Computed values

## trigonal ordered InSe$_{0.5}$S$_{0.5}$ in P$\bar{3}$m1, No. 164, nanosheet, 1L nanosheet
r2SCAN results
remark: doubtful
electron affinity: 4.24 eV

## matlockite-type SrFBr in P4/nmm, (100) surface, 8.3 Å film
PBE results
electron affinity: 1.88 eV

## α-MgCl$_{2}$, nanosheet, number of layers: 4
PBE+D3(BJ) results
electron affinity: 2.36 eV

## rhombohedral Pb$_{4}$SnS$_{2}$Se$_{3}$ in R$\bar{3}$m, No. 166, (11$\bar{2}$0) facet, film thickness 4.3 Å
PBE results
electron affinity: 3.21 eV

## B3 AlAs, (110) facet, film thickness 6.1 Å
r2SCAN results
electron affinity: 4.98 eV
expt.: AlAs (F-43m): electron affinity = 3.5 eV (approximate value)

## rhombohedral HfSSe in R3m, No. 160, nanosheet, 1L nanosheet
PBE+D3(BJ) results
remark: doubtful
electron affinity: 5.62 eV

## zinc-blende CdTe in F-43m, (110) surface, 4.7 Å film
LAK results
electron affinity: 3.31 eV
expt.: CdTe (F-43m): electron affinity = 4.28 eV

## monoclinic TiMoN$_{2}$O$_{2}$ in C2/m, No. 12, (001) facet, film thickness 18.9 Å
PBEsol results
electron affinity: 5.11 eV

## hübnerite (manganese(II) tungstate), (001) slab, 10.0 Å slab
PBE results
electron affinity: 4.24 eV

## SrMg2Bi2 in P-3m1, (11-20) surface, 9.6 Å film
HSE06 results
electron affinity: 3.13 eV

## SiO2 in Pna21, (100) surface, 10.2 Å film
PBE results
electron affinity: 4.50 eV
expt.: SiO2 (phase not stated): electron affinity = 0.9 eV

## Ga6Te3Se2S, sheet
HSE06@PBE results
remark: doubtful
electron affinity: 4.19 eV

## orthorhombic As in Cmce, No. 64, nanosheet, 1L nanosheet
rev-vdW-DF2 results
electron affinity: 4.09 eV

## MgO, (110)-oriented slab, ≈10 Å thick, Mg → Zn substitution at the outermost Mg sites
RPBE results
electron affinity: 4.27 eV

## β-Ga$_{2}$O$_{3}$ in C2/m, No. 12, (100) facet, film thickness 11.9 Å
PBEsol+D3 results
electron affinity: 4.87 eV
expt.: electron affinity = 4 eV (single crystal, (100) face, photoemission spectroscopy)

## GeSi2N4 in P21/m, (001) surface, 13.6 Å film
PBEsol+D3 results
electron affinity: 4.06 eV